First-principles data

* Ca$_{7}$Gd$_{2}$O$_{10}$ (R$\bar{3}$m): r2SCAN largest atomic moment 6.79 μB, magnetisation 0.00 T, lead of parallel spins over the best other order -4 meV per magnetic atom
* Sr$_{4}$CrOsTc$_{2}$O$_{12}$ (Cm): r2SCAN largest atomic moment 2.14 μB
* KVO(BO$_{3}$) (P$\bar{6}$): r2SCAN largest atomic moment 0.83 μB, magnetisation 0.00 T, size of the spin polarisation at Fermi level 0.0 %, lead of parallel spins over the best other order -4 meV per magnetic atom
* ordered W$_{0.5}$Mo$_{0.5}$Cl$_{3}$ (R3): r²SCAN+U+rVV10 largest atomic moment 2.12 μB, magnetisation 0.00 T, lead of parallel spins over the best other order -27 meV per magnetic atom
* Ti$_{3}$Rh (Pm$\bar{3}$n): r2SCAN (remark: the magnetic order is undecided) largest atomic moment 0.37 μB, magnetisation 0.08 T, size of the spin polarisation at Fermi level 4 %, lead of parallel spins over the best other order -2.6 meV per magnetic atom
* Ni5Nb2O10 (Cmmm): r²SCAN+U largest atomic moment 1.68 μB, magnetisation 0.00 T, lead of parallel spins over the best other order -76 meV per magnetic atom
* Nb$_{3}$VS$_{6}$ (P6$_{3}$22): r2SCAN (remark: the magnetic order is undecided) largest atomic moment 1.80 μB, magnetisation 0.00 T, size of the spin polarisation at Fermi level 0.0 %, lead of parallel spins over the best other order -3 meV per magnetic atom
* double perovskite Ba$_{2}$MnMoO$_{6}$ (Fm$\bar{3}$m): r²SCAN+U largest atomic moment 4.22 μB, magnetisation 0.00 T, lead of parallel spins over the best other order -12 meV per magnetic atom; vs measured: ordered moment = 3.87 μB (for Mn, 1.5 K, neutron powder diffraction)
* Na$_{4}$FeO$_{3}$ (Cmc2$_{1}$): r2SCAN largest atomic moment 3.19 μB, magnetisation 0.00 T, lead of parallel spins over the best other order -30.4 meV per magnetic atom
* MnBr$_{2}$·2H$_{2}$O (Immm): r²SCAN+rVV10 largest atomic moment 4.08 μB, magnetisation 0.00 T, lead of parallel spins over the best other order -46 meV per magnetic atom
* LiNiF$_{3}$ (R$\bar{3}$): r²SCAN+U (remark: the magnetic order is undecided) largest atomic moment 1.75 μB, magnetisation 0.46 T, lead of parallel spins over the best other order 0.0 meV per magnetic atom
* MgMnFeF6 (P-421m): r²SCAN+U largest atomic moment 4.21 μB, magnetisation 0.00 T, lead of parallel spins over the best other order -14 meV per magnetic atom